| Formula | Space group | Functional | Remark | Computed band-gap energy [eV] | experiment |
|---|---|---|---|---|---|
| calcium dichloride (CaCl<sub>2</sub>) | P4<sub>2</sub>/mnm | HSE06 hybrid DFT | - | 6.84 | CaCl2 (Pnnm): band gap 10.5 eV (single crystal, XPS and quantum yield) |
| Na3TcO2N2 | Fmm2 | HSE06 hybrid DFT | - | 3.48 | - |
| Li3SbS4 | I-42m | HSE06 hybrid DFT | - | 3.40 | - |
| full-Heusler Na<sub>2</sub>TlSb | - | HSE06 hybrid DFT | - | 0.79 | - |
| trimagnesium diantimonide (Mg<sub>3</sub>Sb<sub>2</sub>) | P-3m1 | HSE06 hybrid DFT | - | 0.62 | band gap 0.82 eV (hexagonal) |
| Y<sub>2</sub>Au<sub>2</sub>Tl intermetallic | P4/mbm | r2SCAN meta-GGA | - | 0.00 | - |
| La<sub>2</sub>TbS<sub>4</sub> (lanthanum terbium sulfide) | I-42d | r2SCAN meta-GGA | 4f levels left out | 0.00 | - |
| CrTeCl | I4<sub>1</sub>md | HSE06 hybrid DFT | - | 1.07 | - |
| Tl<sub>2</sub>Ba<sub>2</sub>Si<sub>2</sub>O<sub>7</sub> | R-3m | DD-r²SCANH with spin-orbit coupling | - | 4.26 | - |
| TlNbF6 | R-3 | r²SCAN+rVV10 | - | 4.22 | - |
| LiCdAsS3 | Cc | r2SCAN meta-GGA | - | 2.54 | - |
| CaZn<sub>2</sub>O<sub>3</sub> (calcium zinc oxide) | R3m | HSE06 hybrid DFT | - | 3.10 | - |
| NaZr<sub>3</sub>Te<sub>3</sub> (sodium zirconium telluride) | P6<sub>3</sub>/m | r²SCAN+rVV10 | - | 0.00 | - |
| α-BIBO | - | HSE06 hybrid DFT | - | 5.42 | band gap 4.55 eV (single crystal) |
| Sc<sub>6</sub>Nb<sub>2</sub>C<sub>5</sub> (scandium niobium carbide) | R-3m | r²SCAN+rVV10 | - | 0.00 | - |
| Cs<sub>2</sub>LiGaF<sub>6</sub> (cesium lithium gallium fluoride) | Fm-3m | HSE06 hybrid DFT | - | 8.42 | - |
| rubidium silicate (Rb<sub>2</sub>SiO<sub>3</sub>) | Cmcm | HSE06 hybrid DFT | - | 5.18 | - |
| Ca<sub>2</sub>AsI | R-3m | HSE06 hybrid DFT | - | 2.18 | - |
| ScNiOsH<sub>6</sub> (scandium nickel osmium hydride) | F-43m | r2SCAN meta-GGA | - | 0.39 | - |
| BaAgTeF | P4/nmm | HSE06 hybrid DFT | - | 2.52 | - |
| barium rhenium hydride (BaReH<sub>9</sub>) | P6<sub>3</sub>/mmc | HSE06 hybrid DFT | - | 5.03 | - |
| SrCu intermetallic | Cmcm | GGA-PBEsol | - | 0.00 | - |
| PbInS2 | R-3m | r2SCAN meta-GGA | - | 0.00 | - |
| 1T-Sc<sub>2</sub>CCl<sub>2</sub> | P-3m1 | HSE06 hybrid DFT | - | 1.63 | - |